Calculated properties

- 1T-TaSe2 [P-3m1], -0.75% biaxial strain in the (0001) plane: rev-vdW-DF2 electronic density of states near the Fermi level (within about 0.2 eV) 0.508 states/eV per atom, mean magnitude of the group velocity on the Fermi surface 5.334 10⁵ m/s, E<sub>strained</sub> − E<sub>unstrained</sub> 1.057 meV atom⁻¹, ⟨σ<sub>∥</sub>⟩ (tension positive) -1.128 GPa
- VWN<sub>2</sub> [Amm2, orthorhombic], +3% strain along [001], no Poisson relaxation: DFT-PBEsol electronic density of states near the Fermi level (within about 0.2 eV) 0.513 states/eV per atom, E<sub>strained</sub> − E<sub>unstrained</sub> 16.79 meV atom⁻¹, uniaxial stress (tension positive) 19.14 GPa
- Sr2HfMnO6 [P4/mmm], +3% uniaxial strain along [100]: DFT-PBE (remark: not the ground state; doubtful) electronic density of states near the Fermi level (within about 0.2 eV) 0.183 states/eV per atom, spin polarization P close to the Fermi level 81.27 %
- gold dioxide [Cmcm, orthorhombic]: vdW-DF electronic density of states near the Fermi level (within about 0.2 eV) 0.846 states/eV per atom
- TaMoIn<sub>6</sub> [P4/mmm, tetragonal], biaxially strained by +1.5% in the (100) plane: PBE+rVV10L (remark: doubtful) electronic density of states near the Fermi level (within about 0.2 eV) 0.324 states/eV per atom, spin polarization P close to the Fermi level 26.23 %
- Pb<sub>2</sub>NbZrO<sub>6</sub> [P4/mmm, tetragonal], biaxially strained by +2% in the (001) plane: DFT-PBEsol electronic density of states near the Fermi level (within about 0.2 eV) 0.374 states/eV per atom
- Zr2Nb3C2N3 [I4mm], +1.5% biaxial strain in the (100) plane: DFT-PBE electronic density of states near the Fermi level (within about 0.2 eV) 0.375 states/eV per atom, E<sub>strained</sub> − E<sub>unstrained</sub> 7.909 meV atom⁻¹, ⟨σ<sub>∥</sub>⟩ (tension positive) 7.114 GPa
- NbSnSe2Te2, sheet, +4.8% biaxial strain in its plane: DFT-PBEsol electronic density of states near the Fermi level (within about 0.2 eV) 0.440 states/eV per atom
- Ta2Ni [I4/mcm], on the lattice of Zr2Ni: DFT-PBEsol electronic density of states near the Fermi level (within about 0.2 eV) 1.161 states/eV per atom
- SrRuO<sub>2</sub>S [P4/mmm, tetragonal]: DFT-PBEsol electronic density of states near the Fermi level (within about 0.2 eV) 0.668 states/eV per atom, spin polarization P close to the Fermi level 10.47 %
- double perovskite Ba2CoWO6, ε_biax = +1.5% in the (001) plane: DFT-PBEsol electronic density of states near the Fermi level (within about 0.2 eV) 0.446 states/eV per atom, spin polarization P close to the Fermi level -99.86 %, largest local magnetic moment (spin contribution) 2.586 μ_B, E<sub>strained</sub> − E<sub>unstrained</sub> 2.560 meV atom⁻¹, ⟨σ<sub>∥</sub>⟩ (tension positive) 2.314 GPa [observed: unstrained Ba2CoWO6 (cubic double perovskite, rock-salt ordered, Fm-3m): ordered moment 2 μB (powder, for Co, 2 K, neutron diffraction)]
- GaSn<sub>2</sub> [Fm-3m, cubic], at the lattice parameters of AgSn<sub>2</sub>: DFT-PBE (remark: doubtful) electronic density of states near the Fermi level (within about 0.2 eV) 0.638 states/eV per atom, mean magnitude of the group velocity on the Fermi surface 10.05 10⁵ m/s